r2SCAN meta-GGA run on ScY3O6 [Ia-3, No. 206] finished: bulk modulus = 153 GPa
r2SCAN meta-GGA run on CdY2Ge2 [P4/mbm, No. 127] finished: density = 6.47 g/cm³, energy above competing phases = -37 meV/atom, cohesive energy = 4.23 eV/atom, states at Fermi level = 0.29 per eV per atom
r2SCAN meta-GGA run on Os7Sc4Ge6 [Im-3m, No. 229] finished: largest atomic moment = 0.17 μB, magnetisation = 0.05 T, size of the spin polarisation at Fermi level = 12 %
r2SCAN+U run on lepidocrocite (iron oxyhydroxide) [Cmcm, No. 63] finished: shear modulus = 72 GPa, Young's modulus = 189 GPa
r2SCAN meta-GGA run on NbZrB2 [Amm2, No. 38] finished: shear modulus = 173 GPa, Young's modulus = 410 GPa
HSE06 hybrid DFT run on CaAl2As2 [R-3m] finished: calculated least direct gap = 1.60 eV
r2SCAN meta-GGA run on BiSc2Se [P-6m2, No. 187] finished: density = 6.49 g/cm³, energy above competing phases = 64 meV/atom, cohesive energy = 4.49 eV/atom, states at Fermi level = 0.50 per eV per atom
r2SCAN meta-GGA run on Ni6Si2B [P-62m, No. 189] finished: volume = 10.0 Å³ per atom [experiment: volume = 10.38 Å³/atom (diffraction)]
r2SCAN meta-GGA run on Ba3Nb6Si4O26 [P-62m] finished: formation energy = -3.10 eV per atom
HSE06 hybrid DFT run on In2CdCu2S5 [Cm, No. 8] finished: volume = 22.3 Å³ per atom
r2SCAN+U run on V2SiO4 [Fd-3m, No. 227] finished: shear modulus = 109 GPa, Young's modulus = 278 GPa
r2SCAN meta-GGA run on V5GeSi2 [I4/mcm, No. 140] finished: volume = 13.2 Å³ per atom
r2SCAN meta-GGA run on MgAg2GeO4 [Pc, No. 7] finished: formation energy = -1.49 eV per atom
r2SCAN meta-GGA run on Al3RhZr2 [R-3m, No. 166] finished: formation energy = -0.79 eV per atom
Boltzmann equation in r2SCAN+rVV10, with Ra's mass set to 137.3 run on MgSrRaP2 [Cmc21, No. 36], temperature: 300, mass of: Ra, mass: 137.3 finished: mean lattice thermal conductivity at 300 K by the Boltzmann equation in r2SCAN, with one element's mass changed = 2.49 W/(m K), lattice thermal conductivity in its best direction at 300 K by the Boltzmann equation in r2SCAN, with one element's mass changed = 3.60 W/(m K), lattice thermal conductivity in its worst direction at 300 K by the Boltzmann equation in r2SCAN, with one element's mass changed = 1.40 W/(m K), ratio of the best direction's lattice thermal conductivity to the worst's at 300 K by the Boltzmann equation in r2SCAN, with one element's mass changed = 2.57, mean lattice thermal conductivity with one isotope of each element at 300 K by the Boltzmann equation in r2SCAN, with one element's mass changed = 2.50 W/(m K), mean width of the phonons, as a share of their frequency, at 300 K by the Boltzmann equation in r2SCAN, with one element's mass changed = 1.83 %
r2SCAN meta-GGA run on LaRu2Si2 [I4/mmm] finished: density = 7.39 g/cm³, energy above competing phases = -106 meV/atom, cohesive energy = 6.11 eV/atom, states at Fermi level = 0.37 per eV per atom
phonons alone in r2SCAN, at 300 K run on TiMo4 [R-3m] finished: mean free path of electrons at 300 K = 15.1 nm, phonon-limited resistivity at 300 K = 7.56 μΩ cm
r2SCAN meta-GGA run on RuB4 (ruthenium tetraboride) [Pmmn, No. 59], (120) surface finished: surface energy = 2.42 J/m²
r2SCAN+rVV10 run on (310)-oriented Al8Fe3 surface [C2/c, No. 15] finished: work function = 4.23 eV
r2SCAN meta-GGA run on VMgCuO4 [Cmcm, No. 63] finished: volume = 11.0 Å³ per atom
r2SCAN, from the Fermi surface run on Nb3B4 [Immm, No. 71] finished: mean plasma frequency = 5.68 eV
AMSET without the carriers' screening of phonons (r2SCAN's bands fitted to HSE06's, with spin-orbit coupling) run on MgB4 (magnesium tetraboride) [Pnma, No. 62] finished: share of polar phonons in the pure crystal's scattering of holes at 900 K = 99 %, ratio of the best axis's peak power factor with holes at 900 K by AMSET to the worst axis's at that doping = 2.5, peak power factor with holes at 900 K by AMSET along the best axis = 13.6 μW/(cm K²), conductivity with 10¹⁹ holes per cm³ at 900 K by AMSET = 57 S/cm, mobility with 10¹⁹ holes per cm³ at 900 K by AMSET = 35 cm²/(V s)
r2SCAN meta-GGA run on Nb2C [Pnma], (101) surface finished: work function = 3.63 eV
r2SCAN meta-GGA run on Cr5Ba5O14 [P-3m1, No. 164] finished: density = 5.71 g/cm³, energy above competing phases = -10 meV/atom, cohesive energy = 5.51 eV/atom
derived from AMSET without the carriers' screening of phonons (r2SCAN's bands fitted to HSE06's, with spin-orbit coupling), and from the phonons' Boltzmann equation (r2SCAN+rVV10) run on Ba3AsP2 [P-62m, No. 189] finished: peak figure of merit with electrons at 600 K for the lattice scaled from 300 K = 0.237
r2SCAN meta-GGA run on CrFeTeO6 [P-421m, No. 113] finished: volume = 10.6 Å³ per atom
Boltzmann transport at a constant relaxation time (r2SCAN's bands fitted to HSE06's, with spin-orbit coupling) run on Cd5TeS4 [I-4], temperature: 600, bands: hse06, doping: 19 finished: Seebeck coefficient with 10¹⁹ electrons per cm³ at 600 K from the bands alone = -162 μV/K, conductivity mass with 10¹⁹ electrons per cm³ at 600 K = 0.18 mₑ, complexity factor with 10¹⁹ electrons per cm³ at 600 K = 0.8, peak power factor with electrons at 600 K for 10 fs = 4.3 μW/(cm K²), peak power factor with electrons at 600 K for 10 fs along the best axis = 4.3 μW/(cm K²), ratio of the best axis's peak power factor with electrons at 600 K to the worst axis's at that doping = 1.0
r2SCAN meta-GGA run on Ru5TaSc4 [P4/mmm, No. 123] finished: calculated band gap = 0.00 eV
r2SCAN meta-GGA run on Fe4GeAs3 [Pm, No. 6] finished: bulk modulus = 85 GPa
r2SCAN meta-GGA run on Fe2La2S5 [Cmc21, No. 36] (remark: without LO-TO splitting) finished: highest zone-center phonon frequency = 340 cm⁻¹
r2SCAN meta-GGA run on InZn [Cmcm, No. 63] finished: calculated band gap = 0.00 eV
r2SCAN meta-GGA run on AgInTe2 [I-42d] finished: bulk modulus = 42 GPa [experiment: bulk modulus = 34.01 GPa (powder)]